Calculated properties

With DFT-PBEsol, we obtain for chalcopyrite copper gallium diselenide (space group I4̄2d) a volume of 21.5 Å³ per atom. When it is measured, the volume is 21.76 Å³/atom (293 K, diffraction). With DFT-r2SCAN, we obtain for tetragonal AcSBr (space group P4/nmm) a volume of 32.2 Å³ per atom. With DFT-r2SCAN, we obtain for hexagonal Ba₂NiAuAs₂ (space group P6̄m2) a volume of 26.0 Å³ per atom. With DFT-PBEsol, we obtain for LaYS2 (space group P4/mmm) a volume of 22.5 Å³ per atom. With PET-OMat-S (machine-learned potential), we obtain for tetragonal YRuPdSi₂ (space group I4̄m2) a volume of 16.8 Å³ per atom. Calculations on trigonal InGaN₂ (space group P3m1) with GFN1-xTB (tight binding) yield a volume of 15.0 Å³ per atom. With DFT-r2SCAN, we obtain for rhombohedral MgZn₃O₄ (space group R3̄m) (pressure: 4 GPa) a volume of 9.4 Å³ per atom. Calculations on Mg3ZnSe3Te (space group Cm) with DFT-HSE06 yield a volume of 27.2 Å³ per atom.